Benchmark for Mo2S3 (P21/m)

### Formation energy
| source | value | notes |
|---|---|---|
| HSE | -0.769 eV/atom | calculated |
| revPBE+D3 | -0.831 eV/atom | calculated |
| LAK | -0.791 eV/atom | calculated |
| optB88-vdW | -0.798 eV/atom | calculated |
| r²SCAN | -0.816 eV/atom | calculated |
| BEEF-vdW | -0.678 eV/atom | calculated |
| GGA-PBEsol | -0.818 eV/atom | calculated |
| r²SCAN+D4 | -0.849 eV/atom | calculated |
| OFR2 | -0.795 eV/atom | calculated |
| PBE0 | -0.768 eV/atom | calculated |
| PET-OMATPES (a learned potential that was trained on r²SCAN), at its own relaxed structure and not DFT's | -0.808 eV/atom | calculated |
| GGA-PBE | -0.711 eV/atom | calculated |
| RPBE | -0.6 eV/atom | calculated |
| LDA | -0.876 eV/atom | calculated |
| measured | -387 kJ/mol, or -0.80224 eV/atom | formation enthalpy, 298 K |
| measured | -406.87 kJ/mol, or -0.84338 eV/atom | formation enthalpy, 298 K |

### Volume
| source | value | notes |
|---|---|---|
| LDA | 15.58 Å³/atom | calculated |
| optB88-vdW | 16.77 Å³/atom | calculated |
| r²SCAN | 16.7 Å³/atom | calculated |
| GGA-PBE | 16.71 Å³/atom | calculated |
| AM05 | 15.91 Å³/atom | calculated |
| HSE | 16.29 Å³/atom | calculated |
| revPBE+D3 | 15.51 Å³/atom | calculated |
| r²SCAN-L | 16.84 Å³/atom | calculated |
| PET-OMat (a learned potential that was trained on PBE), at its own relaxed structure and not DFT's | 16.66 Å³/atom | calculated |
| GGA-PBEsol | 15.92 Å³/atom | calculated |
| SCAN | 16.61 Å³/atom | calculated |
| MACE-MPA-0 (a learned potential that was trained on PBE), at its own relaxed structure and not DFT's | 16.69 Å³/atom | calculated |
| PBE0 | 16.31 Å³/atom | calculated |
| PBE+U | 21.04 Å³/atom | calculated |
| measured | 16.48 Å³/atom | diffraction |

### Density
| source | value | notes |
|---|---|---|
| GGA-PBEsol | 6.01 g/cm³ | calculated |
| r²SCAN | 5.73 g/cm³ | calculated |
| r²SCAN+D4 | 5.81 g/cm³ | calculated |
| GGA-PBE | 5.736 g/cm³ | calculated |
| r²SCAN+rVV10 | 5.81 g/cm³ | calculated |
| measured | 5.9 g/cm³ | - |